Simulation summary

Compound; Space group; System; Functional; Volume [Å³/atom]; observed
NiAl₇; Fm3̄m, #225; -; EAM (force field); 15.9; -
SnPtS₂Se₂; P3̄m1, #164; (0001)-plane biaxial strain: -1%; r2SCAN+rVV10; 22.5; -
AgScSnO₄; I4̄, #82; -; HSE06; 18.3; -
V2Al3; C2/m; -; r2SCAN+SOC; 14.3; -
anatase-type SnO₂; -; -; r2SCAN+D3(BJ)-ATM; 13.5; SnO2 (P42/mnm): volume 11.91 Å³/atom (diffraction)
Nb₅Mo₃; P4/mmm, #123; (100)-plane biaxial strain: +1%; r²SCAN; 17.2; -
Ir₄Ni₂AlIn₅; I4/mmm, #139; -; HSE06; 15.6; -
WSe3; Im-3; -2% biaxial strain in the (001) plane; r²SCAN; 21.7; -
Ag₂CdSnSe₂S₂; Pm, #6; -; LDA; 24.8; -
Ta₃NbTe₈; R3̄m, #166; -; LDA; 25.6; -
Mg₂AuSn; P4/mmm, #123; -; PBEsol; 20.3; -
KScSSe; P3m1, #156; -; WC; 26.2; -